DFT results

Compound & Symmetry & Case & expt. & Method & Remark & Formation energy per atom [eV per atom] \\
\hline
Mg5Y & Cmmm & - & - & vdW-DF2 & doubtful: it includes the strain energy of another functional's geometry & -0.1 \\
Mg2Si & Fm-3m & - & formation enthalpy = -0.23 eV/atom & DFT-PBEsol & - & -0.2 \\
Nb-Pd compound NbPd₄ & I4/m & - & - & DFT (LDA) & doubtful: it includes the strain energy of another functional's geometry & -0.4 \\
lutetium indium lead carbide Lu₆InPbC₂ & P4/mmm & superlattice, 2/2 stacking & - & MACE-MPA-0 (machine-learned potential) & - & -0.6 \\
ordered RhAl₀.₅Ga₀.₅ & Fm3̄m & superlattice, 1/1 stacking & - & RPA@r2SCAN & - & -0.9 \\
CsCN & R3m & - & CsCN (Pm-3m): formation enthalpy = -121 kJ/mol (298.15 K) & DFT-r2SCAN & - & -0.4 \\
Rh-Sn-Pb compound RhSnPb & Pba2 & superlattice, 2/2 stacking & - & WC & doubtful: it includes the strain energy of another functional's geometry & -0.2 \\
Mn-Fe-Co-Ga compound MnFeCo₆Ga₄ & Cmmm & superlattice, 1/1 stacking & - & WC & doubtful: it includes the strain energy of another functional's geometry & -0.2 \\